Calculated properties

At the SCAN level, rock-salt InN [Fm-3m] shows a computed smallest direct gap of 1.265 eV. Experiment gives InN (P63mc) a band gap of 0.7 eV (300 K, direct).

According to r2SCAN meta-GGA, xanthoconite (Ag3AsS3) has a computed smallest direct gap of 2.015 eV. Measurements on Ag3AsS3 (R3c) find a smallest direct gap of 2.17 eV (optical absorption).